First-principles data

* FeNi3Al2Si2 [P1]: r²SCAN magnetic moment 0.00 Bohr magnetons per atom
* ordered Rb₀.₅K₁.₅PtC₂ [No. 164]: r²SCAN+rVV10 G 20 GPa, Young's modulus 51 GPa
* F₆FeMg [No. 2], element: Li: derived from the filling of voids (a learned potential's choice of filling) Li insertion capacity 133 mAh/g
* HgI₆Pt₂ [No. 140]: r²SCAN+rVV10 heat of formation -0.14 eV/atom
* K5Ni2F12 [R3m]: r²SCAN+U D_calc 2.94 g/cm³
* CoLaSn [No. 62]: GGA-PBE D_calc 7.82 g/cm³, energy above the convex hull of competing phases 85 meV/atom, crystal binding energy relative to isolated atoms 4.59 eV/atom, total DOS at the Fermi energy 0.63 per eV per atom
* zabuyelite (CLi₂O₃): DD-RSH-CAM calculated bandgap 10.86 eV; vs measured: optical gap 7.5 eV (roughly, between 7.1 and 7.6 eV by the onset's assumed shape, at 295 K, by reflection electron energy loss spectroscopy)
* BeCuP [No. 216]: HSE calculated bandgap 1.40 eV
* KSb2 [C2/m]: r²SCAN+rVV10 volume 35.0 A^3/atom
* Ge₂Y [No. 191]: GGA-PBE volume 22.0 A^3/atom
* Cs₂F₅Mn [No. 123]: r²SCAN+U+rVV10 D_calc 4.11 g/cm³, energy above the convex hull of competing phases -21 meV/atom
* CsTl2SbTe4 [I-42m]: r²SCAN+rVV10 G 4.6 GPa, Young's modulus 12.5 GPa
* Ce₂Ni₃Si₅ [No. 72]: r²SCAN magnetic moment 0.00 Bohr magnetons per atom
* ordered K₀.₈Na₀.₂AlTe₂ [No. 82]: HSEsol volume 34.6 A^3/atom
* FeKO₅S [No. 9]: r²SCAN volume 14.3 A^3/atom
* MgRb₂S₄Si [No. 70]: r²SCAN+rVV10 volume 28.3 A^3/atom